Simulation summary

At the DFT (r2SCAN) level, L12 CrPt3 [Pm-3m] shows an a of 3.896 Å, a ρ of 17.89 g/cm³, a nearest-neighbor distance averaged over all atoms of 2.755 Å, a minimum distance from Cr to its nearest neighbors of 2.755 Å and a maximum first-shell Cr–neighbour separation r_max of 2.755 Å. Experimentally, it has a = 3.874 Å (quoted Cr-Cr distance along the cube edge).
According to hybrid DFT (HSE06), KSrMg₄ [F-43m] (remark: doubtful: it includes the strain energy of another functional's geometry) has a ΔHf of 0.1 eV per atom.
At the MVS level, Ba₂LaSbO₆ [R-3] shows a calculated E_gap of 5.3 eV.
According to DFT (r2SCAN), Ag [Fm-3m] has a λ of 0.141 and an electron MFP at room temperature of 49.43 nm. As measured, it has an electron–phonon coupling constant of 0.1 (point-contact (transport-like) lambda, free-electron model, point-contact spectroscopy).
At the DFT (r2SCAN) level, Cu₂InGaO₄ [Pnnm] shows a volume per atom of 12 Å³ per atom.
At the DFT (LDA) level, ordered HgS₀.₈Se₀.₂ [I4/mmm] shows an average DOS within approximately ±0.2 eV of the Fermi level of 0.454 states/eV per atom.
According to MGGAC, BeCdZn₂S₄ [R3m] (-1.5% biaxial strain parallel to (0001)) has a calculated smallest direct gap of 2.651 eV.
According to DFT-PBEsol, Co₂HfSi₂ [I4/mmm] has a minimum optical phonon frequency ω_min at the Γ point (imaginary modes negative) of 142.7 1/cm.
According to DFT (r2SCAN), Ruddlesden–Popper Sr3Ti2O7 [I4/mmm] (+0.75% shear strain between [100] and [001]) has a minimum optical phonon frequency ω_min at the Γ point (imaginary modes negative) of 85.65 1/cm, a mean clamped-ion dielectric constant of 4.904 and a polarization-averaged long-wavelength refractive index of 2.214. As measured, unstrained Sr3Ti2O7 (I4/mmm) has an electronic permittivity of 4.7 (powder, infrared reflectivity fit).
According to SevenNet-l3i5 (machine-learned potential), V5Pd [Cmmm] has a Voigt–Reuss–Hill shear modulus of 39.21 GPa, a Young's modulus (Voigt–Reuss–Hill average) of 109.5 GPa, an isotropic Poisson ratio (VRH) of 0.396, a polycrystalline P-wave velocity of 5.596 km/s, a S-wave velocity of the polycrystalline material of 2.326 km/s and a Debye temperature derived from elastic moduli of 326.7 K.
According to PET-MAD-S 1.6 (machine-learned potential), KNaLi₂Se₂ [P4mm] has a volume per atom of 23 Å³ per atom.
At the hybrid DFT (HSE06) level, Cd₃BiClI₂ [Pm] shows a calculated smallest direct gap of 0.655 eV.
At the rVV10 level, MoBr₆ [P-31m] shows a volume per atom of 29 Å³ per atom.
At the PBEsol+D3(BJ) level, GaAl2P2As [I-4m2] shows a bulk elastic modulus of 87 GPa.
According to CHGNet 0.3.0 (machine-learned potential), ZrNi₂P₂ [I4/mmm] has a volume per atom of 13 Å³ per atom.
According to DFT-PBEsol, Ta₂CuCS₂ [P3m1] has a minimum optical phonon frequency ω_min at the Γ point (imaginary modes negative) of 91.72 1/cm, a phonon-limited in-plane resistivity ρab at room temperature of 29.05 μΩ-cm, a 300 K lattice-scattering resistivity along c of 164.2 μΩ-cm, a λ of 0.495 and an electron MFP at room temperature of 4.826 nm.
At the DFT-PBEsol level, CsRb₂KS₂ [P-4m2] (+2.4% [100] uniaxial strain) (remark: without LO-TO splitting) shows a highest-frequency Γ mode without LO–TO splitting of 177 1/cm.
According to hybrid DFT (HSE06), BaSrY4O8 [F-43m] has a calculated E_gap of 5.0 eV.
According to PET-OMAD-S (machine-learned potential), Ga₂AlPAs₂ [I-4m2] (-0.8% biaxial strain parallel to (001)) has a lattice thermal conductivity (κxx + κyy + κzz)/3 at room temperature of 31.63 W m⁻¹ K⁻¹, a phonon thermal conductivity κph in the plane normal to c at room temperature of 34.72 W m⁻¹ K⁻¹ and a mean κ_lat of the monoisotopic crystal at room temperature of 32.27 W m⁻¹ K⁻¹.
According to HISS+SOC, Pd₂GeSb [Pmc2₁] (keeping the Rh₂GeSb lattice) has an average DOS within approximately ±0.2 eV of the Fermi level of 0.334 states/eV per atom.
According to hybrid DFT (HSE06), Li2Ga2Se3S [C2] has a calculated E_gap of 3.4 eV.
According to DFT-PBEsol, Sc₂GaN₃ [Pmmn] has a Voigt–Reuss–Hill shear modulus of 114.3 GPa, a Young's modulus (Voigt–Reuss–Hill average) of 291.3 GPa, an isotropic Poisson ratio (VRH) of 0.275, a polycrystalline P-wave velocity of 8.365 km/s and a S-wave velocity of the polycrystalline material of 4.664 km/s.
According to hybrid DFT (HSE06), K₂MgGeSe₄ [I-42m] has a calculated E_gap of 3.0 eV.
According to vdW-DF-C09, NaLi₂YSb₂ [P-3m1] has a ΔHf of -0.8 eV per atom.
At the DFT (r2SCAN) level, NbW₅Ta₂ [I4/mmm] shows a ΔHf of -0.1 eV per atom.
At the DFT-PBEsol level, CdGa₂O₄ [Imma] shows a ΔHf of -1.6 eV per atom. As measured, CdGa2O4 (Fd-3m) has a formation enthalpy of -1355 kJ/mol, or -2.0064 eV/atom (298 K).
At the r²SCAN+rVV10 level, ordered ZnSe₀.₅Te₀.₅ [R3m] shows a calculated smallest direct gap of 0.856 eV. In experiments on ZnSe0.5Te0.5 (alloy, F-43m), the band gap is 2.12 eV.
At the MACE-MPA-0 (machine-learned potential) level, CsCuSe [Cmcm] shows a volume per atom of 44 Å³ per atom.
According to mBEEF, VMg3Se4 [P-43m] has a ΔHf of -1.0 eV per atom.
According to DFT (r2SCAN), stannite-type Ag₂ZnSnS₄ (+0.5% biaxial strain parallel to (110)) has a volume per atom of 23 Å³ per atom.
At the MACE-MPA-0 (machine-learned potential) level, Ga₄Al₂N₃P₃ [C222] shows a Voigt–Reuss–Hill shear modulus of 41.81 GPa, a Young's modulus (Voigt–Reuss–Hill average) of 109.1 GPa, an isotropic Poisson ratio (VRH) of 0.305, an empirical-model Hv of 6.314 GPa, a polycrystalline P-wave velocity of 5.992 km/s and a S-wave velocity of the polycrystalline material of 3.174 km/s.
According to PET-OMat-S (machine-learned potential), GaAl₂P₂Sb [I-4m2] (+3% biaxial strain parallel to (001)) has a volume per atom of 24 Å³ per atom.